Calculated properties

## CuMoO4-III
r2SCAN+U results
free path beyond which half of the heat is carried at 300 K by the Boltzmann equation in r2SCAN+U: 20.3 nm
share of the heat-carrying phonons' scattering that is by four-phonon collisions at 300 K by the Boltzmann equation in r2SCAN+U: 14.7 %

## filled skutterudite Co4Sb12Sn
r2SCAN results
net magnetic moment: 0.00 μB per atom

## AlCo3Fe2 [P-3m1]
r2SCAN results
density: 7.66 g/cm³
energy above competing phases: -1 meV/atom
cohesive energy: 4.86 eV/atom
states at Fermi level: 0.15 per eV per atom

## Na2O7Sb4 [C2/c]
r2SCANh results
remark: without LO-TO splitting
highest zone-center phonon frequency: 732 cm⁻¹

## I7In [P-1]
r2SCAN+rVV10 results
bulk modulus: 12 GPa

## BiRhS [P213]
perturbation theory (r2SCAN) results
electronic permittivity, as AMSET was given it: 24.3

## As2BaPd2 [I4/mmm]
r2SCAN+rVV10 results
density: 7.95 g/cm³
energy above competing phases: -18 meV/atom
cohesive energy: 4.31 eV/atom
states at Fermi level: 0.39 per eV per atom

## Sc7Si2Te2 [Imm2]
r2SCAN+rVV10 results
calculated band gap: 0.00 eV

## orthorhombic As2BaZn2
Boltzmann equation in r2SCAN results
share of the lattice thermal conductivity that is tunnelling between modes at 300 K by the Boltzmann equation in r2SCAN: 7.35 %
ratio of the lattice thermal conductivity in r2SCAN at 300 K in the best direction to that in the worst: 1.7
lattice thermal conductivity in r2SCAN at 300 K in the worst direction: 1.73 W/(m K)
mean width of the phonons, as a share of their frequency, in r2SCAN at 300 K: 1.9 %
mean lattice thermal conductivity at 300 K by the Boltzmann equation in r2SCAN: 2.20 W/(m K)

## Al2Ca3O6 [R-3c]
r2SCAN results
density: 2.98 g/cm³
energy above competing phases: 47 meV/atom
cohesive energy: 6.02 eV/atom
experiment: Al2Ca3O6 (cubic, Pa-3): density = 3.016 g/cm³

## InNiO8W2 [P1]
r2SCAN+U results
density: 8.11 g/cm³
energy above competing phases: 34 meV/atom

## GeO5Y2 [C2/c], (10-1) face
r2SCAN results
ionization potential: 7.17 eV

## Li3O12Ta4 [P1]
r2SCAN results
remark: the magnetic order is undecided
net magnetic moment: 0.05 μB per atom

## InSnTe3 [R-3]
r2SCAN+rVV10 results
volume: 33.9 Å³ per atom

## Nb5Se8 [C2/m], gap: HSE06, wavelength: 193, period: 100, width: 30, height: 150
Meep, on r2SCAN results
wire-grid extinction ratio at 193 nm: 23.1 dB
wire-grid transmittance at 193 nm: 30 %

## MgNi2Sb [Fm-3m]
Ziman's formula (on r2SCAN's electron-phonon coupling, with PBEsol's spin-orbit correction) results
rise of the phonon-limited resistivity with temperature at 300 K in r2SCAN, with any correction for spin-orbit coupling: 0.345 % per K

## VW7 [R-3m]
r2SCAN results
net magnetic moment: 0.00 μB per atom

## Co6Ge6Sc [P6/mmm], (10-11) face
r2SCAN results
work function: 4.12 eV

## NiO4V [C2/c], temperature: 300
Boltzmann equation in r2SCAN+U results
mean width of the phonons, as a share of their frequency, in r2SCAN+U at 300 K: 1.4 %
share of the lattice thermal conductivity that is tunnelling between modes at 300 K by the Boltzmann equation in r2SCAN+U: 3.00 %

## fluorite-type CoSi2 [Fm-3m]
PBEsol results
bulk modulus: 196 GPa
experiment: CoSi2 (Fm-3m): bulk modulus = 158 GPa (298 K, 660 Å film on Si(100), from fitted C11 and C12, Brillouin scattering)

## TmPd2Si [Pnma], (201) surface
r2SCAN results
work function: 4.01 eV

## BaO2Zn [P3121]
r2SCAN results
volume: 16.8 Å³ per atom
experiment: volume = 17.00 Å³/atom (diffraction)

## MoN4Sc3 [P-1]
HSE06 results
calculated least direct gap: 0.53 eV
calculated band gap with spin-orbit coupling: 0.27 eV

## F5OV2 [P1]
r2SCAN results
largest atomic moment: 1.33 μB
magnetisation: 0.35 T
lead of parallel spins over the best other order: 7 meV per magnetic atom